[SevenNet-l3i5 (machine-learned potential)] Cr2B3 [Cmcm]: mean atomic volume = 7.9 Å³ per atom; vs measured: volume 8.10 Å³/atom (diffraction)